First-principles data

- Fe₂SSe (P2₁/m, monoclinic), under uniaxial strain of -3% in the [100] direction, other dimensions fixed: DFT-PBEsol largest spin moment on one atom 2.601 μB
- Ga₅AlN₆ (P3m1, trigonal): HSE06@PBE theoretical band gap 3.5 eV
- tetragonal zirconium oxide, ε_biax = -2.4% in the (001) plane: DFT-PBE (remark: without LO-TO splitting) highest zone-center phonon frequency 670 cm⁻¹ [observed: unstrained ZrO2 (tetragonal, P42/nmc): highest zone-centre phonon = 648 cm⁻¹ (powder, Raman spectroscopy)]
- WMoTe4 (Cm): PBE+D3(BJ) volume 24 Å³ per atom
- HfTi₃Nb₂N₆ (P3m1, trigonal), external pressure of 6 GPa: WC theoretical band gap 0.0 eV
- NaLi₂F₃ (P2/m, monoclinic): DFT-PBEsol theoretical band gap 7.5 eV
- CrTiCN (Cm), +3.6% biaxial strain in the (001) plane: DFT (LDA) density of states within about 0.4 eV of the Fermi level 0.504 states/eV per atom, largest spin moment on one atom 1.676 μB
- Ag₃Cu₃Sn₂ (Amm2, orthorhombic), ε_biax = +1.6% in the (001) plane: DFT (LDA) density of states within about 0.2 eV of the Fermi level 0.272 states/eV per atom
- Al₂PAs (R3m, rhombohedral): PET-OMAD-S (machine-learned potential) elastic constant C44 34.28 GPa
- CdZnSe₂ (P3m1, trigonal), constrained to the CdZnS₂ lattice: PET-OMAD-S+D3(BJ) (machine-learned potential) (remark: without LO-TO splitting) highest zone-center phonon frequency 277 cm⁻¹
- Pt₃SSe₅ (P3m1, trigonal), +2% biaxial strain in (0001), no Poisson relaxation: optB88-vdW density of states within about 0.2 eV of the Fermi level 0.209 states/eV per atom
- V₂TaMoP₄ (P6̄m2, hexagonal), ε_biax = -3% in the (0001) plane: SCAN density of states within about 0.4 eV of the Fermi level 0.360 states/eV per atom
- CdZnS₂ (P4̄m2, tetragonal), external pressure of 1.5 GPa: Stillinger-Weber (force field) volume 22 Å³ per atom
- TiCo₂Hg (Fm3̄m, cubic): DFT-PBEsol (remark: doubtful) density of states within about 0.2 eV of the Fermi level 0.411 states/eV per atom
- PdCuIn₄ (I422, tetragonal): DFT-PBEsol density 8.937 g/cm³, mean distance to the nearest neighbour 2.772 Å, lattice constant a 6.605 Å, lattice constant c 5.359 Å, mean distance from the Pd site to its 10 nearest neighbours 2.790 Å
- titanium(IV) selenide, nanosheet, biaxially strained in plane by +1.2%: PET-OMat-S (machine-learned potential) energy relative to the unstrained cell 2.182 meV/atom, mean in-plane stress, positive in tension 0.804 N/m
- Mo₂SeTe₃ (P3m1, trigonal), uniaxial strain ε = +2% along [112̄0]: PBE+D3(BJ) volume 23 Å³ per atom
- Mg₃Sb₂P₄ (P4̄3m, cubic), ε_biax = +1.2% in the (001) plane: DFT-PBEsol density of states within about 0.2 eV of the Fermi level 0.226 states/eV per atom, energy relative to the unstrained cell 1.265 meV/atom, mean in-plane stress, positive in tension 0.718 GPa
- Cd5MgS5Se (P3m1): PET-OMAD-S (machine-learned potential) volume 25 Å³ per atom
- Sn₂GePb (Pmm2, orthorhombic): SCAN density of states within about 0.2 eV of the Fermi level 0.139 states/eV per atom
- 4H-carborundum: DFT-PBE (remark: doubtful: it includes the strain energy of another functional's geometry) energy relative to the P3m1 structure -0.07 meV/atom
- Ta2O5 (I4/mmm): DFT-r2SCAN (remark: without LO-TO splitting) highest zone-center phonon frequency 1055 cm⁻¹
- PbSi4C5 (R3m): GFN1-xTB (tight binding) (remark: without LO-TO splitting) highest zone-center phonon frequency 876 cm⁻¹
- SnGe₄Si₇ (Cm, monoclinic): DFT-PBE formation energy 0.1 eV per atom